First-principles data

Within r2SCAN, SnWO4 in P21/c is found to have a bandwidth of hyperbolic dispersion of 0.00 eV, a C* of 16, a CIELAB lightness of 51, a color coordinate a* of 0.00, a yellowness (b*) of 16 and a lowest principal plasma energy of 0.21 eV.
zinc-blende CdS was studied in HSE06, where its E_f equals -0.77 eV atom⁻¹. When it is measured, the formation enthalpy is -148 kJ/mol, or -0.765 eV per atom (give or take 0.022, at 298 K, by oxide melt solution calorimetry).
Within perturbation theory (r²SCAN), CO2 in P4_2/mnm (temperature: 300, bands: hse06, carriers: electrons, doping: 19) is found to have an ε_∞ (AMSET input) of 1.9.
La5Ge3N in P6_3/mcm (temperature: 300, bands: hse06, doping: 20) was studied in Boltzmann transport at a constant relaxation time (r²SCAN's bands fitted to HSE06's, with spin-orbit coupling), where its constant-relaxation-time thermoelectric power for 10²⁰ holes/cm³ at room temperature equals 66 μV/K, its conductivity effective mass at a hole concentration of 10²⁰ cm⁻³ and 300 K equals 0.37 m_e and its complexity factor (p-type, 10²⁰ carriers/cm³, 300 K) equals 2.7.
NiSiSe in Pca2_1 was studied in r²SCAN+rVV10, where its bulk elastic modulus equals 126 GPa.
Within the Boltzmann equation for a metal (r²SCAN, scaled by Ziman's formula, with PBEsol's spin-orbit correction), Pt2Al in Fm-3m (spin-orbit: if heavy) is found to have a phonon-limited resistivity at 77 K from the Ziman formula (r2SCAN, including any spin-orbit correction) of 0.64 μΩ·cm.
Within r²SCAN+rVV10, FeO(OH) in R3m is found to have a max. atomic moment of 3.83 Bohr magnetons, a μ_0M_s of 0.00 T and an E(lowest non-FM order) − E(FM) of -86 meV per magnetic atom. In experiments on FeO(OH) (Pnma), the ordered moment is 3.8 μB (powder, for Fe, quoted from Bocquet and Kennedy). In experiments on FeO(OH) (α, goethite, Pnma), the saturation magnetisation is 0.0025 T (298 K, approximate, weak ferromagnetism of antiferromagnet).
Within r2SCAN, Fe2VAl in F-43m is found to have a ρ_calc of 6.13 g/cm³, an energy relative to competing phases of 134 meV per atom, an E_coh of 4.53 eV atom⁻¹ and a DOS at E_F of 0.77 per eV per atom.